DFT results

TeSbBr (P-6m2) by PET-MAD-S 1.6 (machine-learned potential) (remark: doubtful: it includes the strain energy of another functional's geometry) → formation enthalpy 0.13 eV atom⁻¹
ZrS2 (I41/amd) by GGA-PBEsol → formation enthalpy -1.49 eV atom⁻¹; vs observed: ZrS2 (P-3m1): formation enthalpy = -135.3 kcal/mol (298 K)
trigonal Zn2NBr (P3m1) by PET-OMAD-S+D3(BJ) (machine-learned potential) → formation enthalpy -0.27 eV atom⁻¹
hexagonal MoSb (P-6m2) by GGA-PBEsol → formation enthalpy 0.22 eV atom⁻¹
monoclinic dicopper tin trisulfide (Cu2SnS3) (Cm), ordered Cm structure by LAK (remark: doubtful: it includes the strain energy of another functional's geometry) → formation enthalpy -0.42 eV atom⁻¹; vs observed: Cu2SnS3 (Cc): formation enthalpy = -263.8 kJ/mol (powder, measured enthalpy of 2CuS + SnS reaction)
AgCuNiSn (F-43m) by WC → formation enthalpy 0.09 eV atom⁻¹
rhombohedral B5P3As2 (R3m) by LDA (remark: doubtful: it includes the strain energy of another functional's geometry) → formation enthalpy -0.26 eV atom⁻¹
Ge2CdZnO4 (Cm) by rVV10 (remark: doubtful: it includes the strain energy of another functional's geometry) → formation enthalpy -1.27 eV atom⁻¹
HgCd3S3Se (P3m1) by PET-OMat-S (machine-learned potential) → formation enthalpy -0.52 eV atom⁻¹
orthorhombic ordered AlP0.25As0.5Sb0.25 (Aem2) by PET-MAD-S 1.6+D3(BJ) (machine-learned potential) → formation enthalpy -0.50 eV atom⁻¹
rhombohedral ordered Na0.5Li0.5Ta0.5Nb0.5O3 (R3) by SevenNet-0 (machine-learned potential) → formation enthalpy -2.58 eV atom⁻¹
cubic zirconium carbide by SCAN (remark: doubtful: it includes the strain energy of another functional's geometry) → formation enthalpy -1.05 eV atom⁻¹; vs observed: formation enthalpy = -44.1 kcal/mol (298 K)
K2MnO2 (Ibam) by PBE+U → formation enthalpy -1.64 eV atom⁻¹
Zn2InSc3O8 (R-3m) by MACE-MPA-0 (machine-learned potential) → formation enthalpy -2.70 eV atom⁻¹
tetragonal Pb2ZrSnO6 (I4mm) by GGA-PBE → formation enthalpy -1.95 eV atom⁻¹
chalcopyrite CdGeAs2 (I-42d) by SevenNet-l3i5+D3(BJ) (machine-learned potential) → formation enthalpy -0.04 eV atom⁻¹; vs observed: formation enthalpy = -64.8 kJ/mol
tetragonal GeGa2Te4 (I-4m2) by LAK (remark: doubtful: it includes the strain energy of another functional's geometry) → formation enthalpy 0.08 eV atom⁻¹
monoclinic Ga4As3F3 (C2) by PBEsol+D3(BJ) (remark: doubtful: it includes the strain energy of another functional's geometry) → formation enthalpy -0.93 eV atom⁻¹
trigonal InGaAlAs3 (P3m1) by r²SCAN → formation enthalpy -0.46 eV atom⁻¹
cubic ordered Cd0.25Zn0.75Te (P-43m) by GGA-PBEsol → formation enthalpy -0.39 eV atom⁻¹
monoclinic Cd5PbTe6 (C2/m) by GGA-PBE → formation enthalpy -0.30 eV atom⁻¹
tetragonal SnNiPF (P4/mmm) by GGA-PBE → formation enthalpy -0.47 eV atom⁻¹
trigonal Sn2Si4C3Ge3 (P3m1) by GGA-PBE (remark: doubtful: it includes the strain energy of another functional's geometry) → formation enthalpy 0.43 eV atom⁻¹
monoclinic In5AlSbPAs4 (Pm) by PET-OMat-S (machine-learned potential) → formation enthalpy -0.22 eV atom⁻¹
tetragonal Sr2VTaO6 (P4/mmm) by GGA-PBE → formation enthalpy -2.84 eV atom⁻¹
monoclinic ordered Sn0.25Ge0.75Se (Pm) by GGA-PBEsol → formation enthalpy -0.28 eV atom⁻¹
KPd2O3 (R-3m) by GGA-PBEsol → formation enthalpy -0.88 eV atom⁻¹
hexagonal Mo3NbS8 (P-6m2) by LDA (remark: doubtful: it includes the strain energy of another functional's geometry) → formation enthalpy -1.22 eV atom⁻¹
hexagonal ordered In0.25Ga0.75 (P63/mmc) by PET-OMAD-S (machine-learned potential) → formation enthalpy 0.06 eV atom⁻¹
rhombohedral PbMgSSe (R3m) by PET-OMat-S (machine-learned potential) → formation enthalpy -0.85 eV atom⁻¹
orthorhombic Y2Sc3N5 (Immm) by GGA-PBE (remark: doubtful: it includes the strain energy of another functional's geometry) → formation enthalpy -1.86 eV atom⁻¹
InGaS2 (P63mc) by PBE+D3(BJ) → formation enthalpy -0.64 eV atom⁻¹